Computed values

r²SCAN+D4 run on C3H4O2Se (space group #1) finished: volume per atom = 10.6 A^3/atom
PBE run on rhombohedral lanthanum aluminate finished: volume per atom = 11.2 A^3/atom [expt.: volume 10.85 Å³/atom (diffraction)]
r2SCAN run on U3Pt3Ga8 (space group #12) finished: volume per atom = 18.5 A^3/atom
r2SCAN run on Nb2NiB2 (space group #127) finished: volume per atom = 11.2 A^3/atom
r²SCAN+rVV10 run on Cs2HgSiTe4 (space group #121) finished: volume per atom = 37.5 A^3/atom
r2SCAN run on Cs3RbSi4 (space group #9) finished: volume per atom = 38.5 A^3/atom
r²SCAN+rVV10 run on Mn3Br4Cl4 (space group #12) finished: volume per atom = 25.3 A^3/atom
r2SCAN run on Cs2ZnMnF6 (space group P4/mmm) finished: volume per atom = 15.6 A^3/atom
r²SCAN+rVV10 run on TlDySe2 (space group R-3m) finished: volume per atom = 28.5 A^3/atom
r²SCAN+U run on CaUF6 (space group #38) finished: volume per atom = 12.5 A^3/atom
r2SCAN run on GdCo4B (space group #191) finished: volume per atom = 12.4 A^3/atom
PBE run on Nb2Ru3Ge2 (space group #160) finished: volume per atom = 16.1 A^3/atom
r2SCAN run on Sc(CN2)F (space group #10) finished: volume per atom = 14.1 A^3/atom
r2SCAN run on Li2ReO4 (space group Cmce) finished: volume per atom = 10.2 A^3/atom
r²SCAN+U+rVV10 run on FeBr2F (space group #71) finished: volume per atom = 22.2 A^3/atom
r²SCAN+rVV10 run on VKrF4 (space group #127) finished: volume per atom = 17.3 A^3/atom